anti-NiAs-type CrH: theory against experiment

Lattice constant c. Calculations give 4.742 Å with PBE0, 4.662 Å with HSEsol, 4.264 Å with DFT-LDA, 4.536 Å with r²SCAN, 4.294 Å with AM05, 4.32 Å with revTPSS, 4.503 Å with SCAN, 4.344 Å with GGA-PBE, 4.298 Å with GGA-PBEsol, 4.276 Å with revPBE+D3, 4.746 Å with HSE, 4.435 Å with vdW-DF2, 4.519 Å with r²SCAN+D4 and 4.494 Å with r²SCAN+D3. Measurements give 4.433 Å (powder, 8 K, neutron diffraction).